First-principles data

AgZn2GaS4 in I-42m was studied in GGA-PBEsol, where its conduction-band effective mass equals 0.15 m_e.
Pt2Cu2Al in I4/mmm, tetragonal was studied in PET-OMat-S (machine-learned potential), where its lowest zone-center optical phonon frequency (negative if imaginary) equals 70.04 cm⁻¹.
Within LDA, sodium diselenide in C2/m, monoclinic is found to have a computed E_g of 0.54 eV.
bcc sodium (-1.5% biaxial strain parallel to (111)) was studied in HISS (remark: doubtful: the k-mesh, or the interpolation on it, may be too coarse), where its total energy per atom referenced to zero strain equals 1.028 meV per atom.
Sn3SeS5 in R3 was studied in LDA, where its computed minimum direct band gap equals 1.226 eV.
Within GGA-PBEsol, V4CrFe in P4/mmm, tetragonal is found to have a density of states N(E) averaged over approximately E_F ± 0.2 eV of 0.672 states/eV per atom.
As measured, unstrained MgGa2Se4 (defect chalcopyrite-like, tetragonal, I-4) has a band gap of 2.96 eV (powder, 300 K, UV-Vis-NIR diffuse reflectance). Within r²SCAN0, magnesium gallium selenide in Fd-3m, cubic (at the lattice parameters of MgSc2Se4) is found to have a computed E_g of 2.23 eV.
Sc2Te2O6ClF in Pm, monoclinic was studied in GGA-PBEsol, where its polycrystalline transverse sound velocity equals 2.053 km/s and its elastic-constant Debye temperature T_D equals 265.3 K.
Ba2IrCu in R3m, rhombohedral was studied in HSE, where its density of states N(E) averaged over approximately E_F ± 0.2 eV equals 0.360 states/eV per atom.
Within optB88-vdW, SnPb3Te4 in Pm-3m, cubic is found to have a conduction-band effective mass of 0.12 m_e.
Within rVV10, SiGeS2Se2 in P2_1, monoclinic (remark: doubtful) is found to have a direction-averaged hole mass m_h (harmonic mean) of 1.570 m_e.
Within LDA, BaAlSb2O8 in P-3m1 (remark: doubtful: the cell is unstable against strain in DFT) is found to have an elastic constant C11 of 122.1 GPa, an elastic constant C12 of 95.23 GPa, an elastic constant C13 of 31.56 GPa, an elastic constant C33 of 104.5 GPa and an elastic constant C44 of -30.78 GPa.